* ordered Mg<sub>0.5</sub>Zn<sub>0.5</sub>O (space group P3m1, no. 156), uniaxial strain ∥ [0001]: +3.6%: PET-OMAD-S+D3(BJ) (machine-learned potential) atomic volume 11.8 Å³ per atom
* TiWVN<sub>3</sub> (space group Imm2, no. 44): AM05 atomic volume 9.3 Å³ per atom
* ordered In<sub>0.6</sub>Al<sub>0.4</sub>P (space group I-4m2, no. 119), (001) in-plane biaxial strain of +1%: DFT-PBEsol atomic volume 23.5 Å³ per atom
* rhodochrosite (MnCO3) (space group R-3c), -2% biaxial strain in the (0001) plane: PET-OMat-S (machine-learned potential) atomic volume 10.6 Å³ per atom; vs measured: unstrained MnCO3 (R-3c): volume 10.29 Å³/atom (295 K, diffraction)
* Ta<sub>2</sub>NbC<sub>3</sub> (space group C2/m, no. 12), uniaxial strain ∥ [001]: +1.6%: DFT-PBE atomic volume 11.3 Å³ per atom
* Re3SnC (space group Pm-3m): DFT-PBEsol atomic volume 13.9 Å³ per atom
* antiperovskite Ti<sub>3</sub>InN, uniaxial strain ∥ [110]: +0.75%: vdW-DF-cx atomic volume 14.5 Å³ per atom
* W3Ta3PtAg (space group Pmmm), -0.75% biaxial strain in the (001) plane: DFT (r2SCAN) atomic volume 16.5 Å³ per atom
* MgTiGeO<sub>5</sub> (space group Amm2, no. 38), (010) in-plane biaxial strain of -1.2%: SevenNet-l3i5 (machine-learned potential) atomic volume 11.3 Å³ per atom
* MoP (space group P-6m2), +1.2% biaxial strain in the (0001) plane: PET-OMat-S (machine-learned potential) atomic volume 14.8 Å³ per atom; vs measured: unstrained MoP (P-6m2): volume 14.35 Å³/atom (diffraction)
* Co<sub>2</sub>Ni<sub>3</sub>Si<sub>10</sub> (space group R-3m, no. 166), (0001) in-plane biaxial strain of -0.8%: DFT-PBEsol atomic volume 12.6 Å³ per atom
* ordered Mg<sub>0.875</sub>Zn<sub>0.125</sub>O (space group P2/m, no. 10), external pressure of 3 GPa: PBE+D3(BJ) atomic volume 9.4 Å³ per atom